First-principles data

formula  symmetry  system  theory  remark  result  measured
2H-AgGaO₂  -  -  r2SCAN0  -  calculated band gap 3.16 eV  AgGaO2 (R-3m): optical gap = 2.4 eV (powder, optical onset)
rocksalt BrNa  -  (111) plane strained biaxially by +3%, remaining dimensions unchanged  PBEsol+D3(BJ)  -  calculated smallest direct gap 3.996 eV  unstrained BrNa (Fm-3m): band gap = 7.7 eV (single crystal)
CNbSiW  P3m1  -  GGA-PBEsol  doubtful  resistivity from phonons at 300 K (in the basal plane) 83.52 μΩ cm; resistivity from phonons at 300 K (along c) 61.80 μΩ cm; electron-phonon coupling constant λ 0.894; electrons' mean free path at 300 K 1.743 nm  -
CuPt  P-6m2  -  GGA-PBEsol  -  volume 13.4 Å³/atom  -
hexagonal CW  -  +1.2% uniaxial strain parallel to [0001]  GGA-PBEsol  -  mean transverse strain -0.218 %  -
Al₂InN₄Sc  P4mm  -  GGA-PBE  -  energy of formation -0.84 eV/atom  -
Cu3Au-type Pt₃Sn  -  under biaxial strain of +1% in the (001) plane  DFT-LDA  -  calculated band gap 0.00 eV  -
STeZn₂  R3m  -0.5% uniaxial strain parallel to [0001]  PBEsol on HSE06 bands with spin–orbit coupling  -  electron mobility at 300 K (mean over directions) 481.9 cm²/(V s); electron mobility at 300 K (along the stress) 502.9 cm²/(V s); electron mobility at 300 K (across the stress, on average) 471.4 cm²/(V s); hole mobility at 300 K (mean over directions) 189.0 cm²/(V s); hole mobility at 300 K (along the stress) 40.85 cm²/(V s); hole mobility at 300 K (across the stress, on average) 263.1 cm²/(V s)  -
c-AsB  -  at a pressure of 12 GPa  GFN1-xTB (tight binding)  -  hole mass (harmonic mean over directions) 0.202 m_e  -
AlCoNiTa  P4mm  -  GGA-PBEsol  -  calculated band gap 0.00 eV  -
F₆NaSb  Fm-3m  -1.5% uniaxial strain parallel to [111]  HSE06@PBE  -  calculated smallest direct gap 7.710 eV  -
Hg₂SSe  P3m1  -  GGA-PBEsol  -  shear modulus (Hill average) 14.60 GPa; Young's modulus (Hill average) 40.23 GPa; elastic constant C11 75.28 GPa; elastic constant C12 47.66 GPa; elastic constant C13 39.61 GPa; elastic constant C33 87.95 GPa  -
RuRhAgTi  F-43m  -  MACE-MPA-0 (machine-learned potential)  without LO-TO splitting  top optical phonon 194 cm-1  -
CInTi₂ MAX phase  -  -  PW91+SOC  -  density of states within about 0.2 eV of the Fermi level 0.310 states/eV per atom  -
In₂N₄ScY  P4mm  -  GGA-PBEsol  -  lowest optical phonon at the zone centre (negative if imaginary) 91.35 cm⁻¹  -
VZrC2  P-6m2  -  r²SCAN  without LO-TO splitting  top optical phonon 755 cm-1  -